cubic CaZrF6 (Fm-3m): calculated and measured properties

Highest zone-center phonon (calculated without LO-TO splitting). Calculations give 617.7 cm⁻¹ with rev-vdW-DF2, 621.8 cm⁻¹ with DFT (PBEsol), 629 cm⁻¹ with r2SCAN meta-GGA, 645.8 cm⁻¹ with DFT-LDA, 620.1 cm⁻¹ with PET-MAD-S 1.6 (machine-learned potential), 635 cm⁻¹ with r²SCAN+rVV10 and 628.6 cm⁻¹ with HSE06 hybrid DFT. In the lab it is 637 cm⁻¹ (powder, 295 K, micro-Raman).

Lattice constant a. Calculations give 8.533 Å with r2SCAN meta-GGA and 8.547 Å with HSE06 hybrid DFT. Experiment gives 8.468 Å (ordered ReO3 type, cubic, 298 K).

Bulk modulus. Calculations give 62 GPa with AFQMC on the volume (with the RPA's size correction) and 61 GPa with r2SCAN meta-GGA. In the lab it is 37 GPa (300 K).